First-principles data

Within revTPSS, AlInN₂ in P4̄m2, no. 115 (using the GaAlN₂ cell parameters) is found to have a harmonic average of the effective mass of holes over crystal directions of 0.440 m_e.
Within PBEsol+U, AsClCrLi in P3m1, no. 156 (remark: without LO-TO splitting) is found to have a highest phonon wavenumber at q = 0 (without LO–TO splitting) of 326 cm-1.
Within DFT-PBE, Ni₂O₅Sr₃ in Immm, no. 71 is found to have an electronic density of states near the Fermi level (within about 0.2 eV) of 0.458 states/eV per atom, a spin polarisation in the vicinity of the Fermi level of -58.38 % and a largest on-site spin moment of 0.309 Bohr magnetons.
Within DFT-PBEsol, Sb₄Si₂Sr₃ in C2/c, no. 15 is found to have a formation enthalpy of -0.61 eV/atom.
Within PW91, BrCl₅Cs₂InSb in I4mm, no. 107 (remark: doubtful: it includes the strain energy of another functional's geometry) is found to have a formation enthalpy of -1.39 eV/atom.
Measurements on unstrained O2Si (P63/mmc) find a volume of 15.23 Å³/atom (diffraction). Within non-SCC DFTB (tight binding), β-tridymite O₂Si in P6₃/mmc, no. 194 ((0001) plane strained biaxially by +2.4%) is found to have a V/N of 16.7 Å3/atom.
FeMnNi₂ in Pmmm, no. 47 (uniaxially strained by -1.2% along [001]) was studied in PET-OMat-S (machine-learned potential), where its V/N equals 11.6 Å3/atom.
Ga₃InSSe₃ in P3m1, no. 156 (pressurized to 3 GPa) was studied in r2SCAN+D3(BJ), where its V/N equals 23.0 Å3/atom.
Within DFT-r2SCAN, HgTe in P6₄22, no. 181 (remark: doubtful) is found to have an electronic density of states near the Fermi level (within about 0.2 eV) of 0.032 states/eV per atom.
Within r2SCANh, Cl₄IRb₅ in P4/mmm, no. 123 (pressurized to 1 GPa) is found to have a calculated direct band gap of 5.236 eV.
In the lab, Ca3PbO (Pm-3m) shows a volume of 22.77 Å³/atom (diffraction). Within DFT-PBEsol, antiperovskite Ca3PbO in Pm-3m is found to have a V/N of 22.1 Å3/atom.
otavite (CdCO3) in R-3c (-2.4% biaxial strain in the (10-10) plane) was studied in DFT-PBE, where its static relative permittivity equals 10.5.
Within DFT-PBEsol, Se₅WZr in I4mm, no. 107 is found to have a V/N of 40.5 Å3/atom.
When HgS (P3221) is measured, the density is 8.12 g/cm³ (cinnabar, 293 K) and a = 4.148, c = 9.496 Å (cinnabar). Within DFT-PBE, HgS in P3₂21, no. 154 is found to have a crystal density of 6.880 g/cm^3, an average distance from each atom to its closest neighbor of 2.373 angstrom, a lattice parameter a of 4.464 angstrom, a c-axis lattice parameter of 9.760 angstrom and an avg. NN distance at the S site (2 neighbors) of 2.373 angstrom.
δ′-NNb in P6₃/mmc, no. 194 (uniaxially strained by +0.8% along [0001]) was studied in PET-MAD-S 1.6 (machine-learned potential) (remark: without LO-TO splitting), where its highest phonon wavenumber at q = 0 (without LO–TO splitting) equals 645 cm-1.
Within DFT-PBEsol, Cd₆S₅Se in P3m1, no. 156 is found to have a harmonic average of the effective mass of holes over crystal directions of 0.327 m_e, a VRH shear modulus G of 17.23 GPa, an E_Hill of 47.16 GPa, an elastic stiffness coefficient c11 of 84.90 GPa and an elastic stiffness coefficient c12 of 51.11 GPa.
An isolated sheet of IPZr (ε_biax = +2% in plane) was studied in HSE06@PBE, where its calculated direct band gap equals 2.840 eV.
C₇Si in P4̄3m, no. 215 was studied in DFT-PBEsol, where its lowest optical-branch frequency at the BZ center (negative for an imaginary mode) equals 521.8 cm-1.
AgCr₂K₃O₈ in P3̄m1, no. 164 was studied in DFT-PBE, where its crystal density equals 3.239 g/cm^3, its average distance from each atom to its closest neighbor equals 1.944 angstrom, its lattice parameter a equals 5.942 angstrom, its c-axis lattice parameter equals 7.665 angstrom and its avg. NN distance at the Ag site (6 neighbors) equals 2.415 angstrom.
Ba₃NbO₇Rh in I4mm, no. 107 ((100) plane strained biaxially by +2.4%) was studied in DFT-PBEsol, where its c-axis lattice parameter equals 21.82 angstrom, its crystal density equals 6.565 g/cm^3, its average distance from each atom to its closest neighbor equals 2.177 angstrom, its shortest O–neighbor distance in the first coordination shell equals 1.927 angstrom, its distance from O to its farthest first-shell neighbor equals 2.089 angstrom and its strain component in the direction normal to (100) equals -1.378 %.
Cs₂N₂OZn₃ in P6/mmm, no. 191 was studied in MACE-MPA-0+D3(BJ) (machine-learned potential), where its elastic stiffness coefficient c11 equals 48.12 GPa, its elastic stiffness coefficient c12 equals 69.37 GPa, its elastic stiffness coefficient c13 equals 0.65 GPa, its elastic stiffness coefficient c33 equals 44.69 GPa and its elastic stiffness coefficient c44 equals -6.09 GPa.
HfMoN₂ in P4/mmm, no. 123 was studied in SevenNet-0 (machine-learned potential), where its V/N equals 11.0 Å3/atom.
Within DFT-PBE, C₅Ta₃W₂ in Immm, no. 71 is found to have an electronic density of states near the Fermi level (within about 0.2 eV) of 0.394 states/eV per atom.
In the lab, unstrained AgMg (Pm-3m) shows a volume of 18.00 Å³/atom (diffraction). Within TPSS, CsCl-type AgMg ((001) plane strained biaxially by -1.5%) is found to have a V/N of 17.9 Å3/atom.
Within DFT-PBEsol, GePdPtSi in Cm, no. 8 is found to have a V/N of 15.4 Å3/atom.
Within DFT-r2SCAN, C₂N₂SrTe₂ in C2/c, no. 15 is found to have a calculated direct band gap of 2.700 eV.
Within optB86b-vdW, Li6PAs in P-6m2 (+3% biaxial strain in the (10-10) plane) is found to have a V/N of 16.1 Å3/atom.
Within DFT-PBEsol, AgInSn2 in P-6m2 (-2% uniaxial strain along [11-20]) is found to have a V/N of 25.3 Å3/atom.
MgO₆Ti₂Zn in Cm, no. 8 was studied in DFT-PBEsol, where its avg. NN distance at the Ti site (4 neighbors) equals 1.825 angstrom.
Within SevenNet-0+D3(BJ) (machine-learned potential), Bi₃SbTe₆ in R3m, no. 160 ((0001) plane strained biaxially by -0.8%) is found to have a V/N of 32.8 Å3/atom.
rocksalt NTi in Fm3̄m, no. 225 ((110) plane strained biaxially by +3%) was studied in MEAM (force field) (remark: without LO-TO splitting), where its highest phonon wavenumber at q = 0 (without LO–TO splitting) equals 539 cm-1.
AlIn₄P₅ in Imm2, no. 44 (pressurized to 8 GPa) was studied in DFT-PBEsol (remark: doubtful), where its CBM effective mass equals 0.36 m_e.